First-principles data

ordered La₄YSbSe₀.₅S₁.₅ (C2/m) was studied in DFT-LDA, where its DOS within ~0.4 eV of EF equals 1.007 states/eV per atom.
Measurements on unstrained FeO4W (P2/c) find an ordered moment of 4.75 μB (for Fe, 30 K, neutron powder diffraction). ferberite (FeO₄W) (+0.75% biaxial strain in the (001) plane) was studied in MVS, where its DOS within ~0.4 eV of EF equals 0.456 states/eV per atom, its spin polarisation of the electronic states near the Fermi level equals -99.69 % and its maximum site-projected spin moment equals 3.772 μ_B.
Within HSE, ordered Ge₁.₇₅Si₀.₂₅C (P3m1) is found to have a DOS within ~0.4 eV of EF of 0.131 states/eV per atom.
Mg3RhO6 (R-3) was studied in v2-sregTM (remark: doubtful: a missing or small moment may come from starting with too little spin, or none), where its DOS within ~0.4 eV of EF equals 0.641 states/eV per atom.
Within SG4, Ag₃AsO₄ (P-43n) (at 8 GPa) is found to have a DOS within ~0.4 eV of EF of 0.304 states/eV per atom.
Zn2In3MnS8 (R-3m) was studied in GGA-PBEsol, where its DOS within ~0.4 eV of EF equals 0.190 states/eV per atom, its spin polarisation of the electronic states near the Fermi level equals 45.13 % and its maximum site-projected spin moment equals 3.557 μ_B.
Within DFT-LDA, PtSe₈Sn₂V (P3m1) (+1.6% uniaxial strain along [0001]) is found to have a DOS within ~0.4 eV of EF of 0.384 states/eV per atom, a spin polarisation of the electronic states near the Fermi level of 55.49 % and a maximum site-projected spin moment of 1.399 μ_B.
Within r²SCAN, Lu6TaO12 (R-3) (-2% biaxial strain in the (0001) plane) is found to have a DOS within ~0.4 eV of EF of 0.433 states/eV per atom, a strain energy of 12.46 meV/atom and a mean in-plane stress (negative in compression) of -7.593 GPa.
CdCu₇S₅Se₃ (P3m1) was studied in r²SCAN, where its DOS within ~0.4 eV of EF equals 0.729 states/eV per atom.
Within GGA-PBEsol, Al₂B₆Cr₆Ga (C2/m) (+3% biaxial strain in the (100) plane, other dimensions held) is found to have a DOS within ~0.4 eV of EF of 0.630 states/eV per atom, a strain energy of 27.26 meV/atom and a mean in-plane stress (negative in compression) of 15.16 GPa.
As measured, unstrained Au4V (I4/m) has an ordered moment of 1 μB (for V, pulsed-field magnetization). Au₄V (C2/m) (-1.6% biaxial strain in the (001) plane) was studied in HSE, where its DOS within ~0.4 eV of EF equals 0.227 states/eV per atom, its maximum site-projected spin moment equals 2.554 μ_B, its strain energy equals 4.311 meV/atom and its mean in-plane stress (negative in compression) equals -2.644 GPa.
ordered YAs₀.₁₂₅P₀.₃₇₅Sb₀.₅ (I4/mmm) was studied in DFT-LDA, where its DOS within ~0.4 eV of EF equals 0.139 states/eV per atom.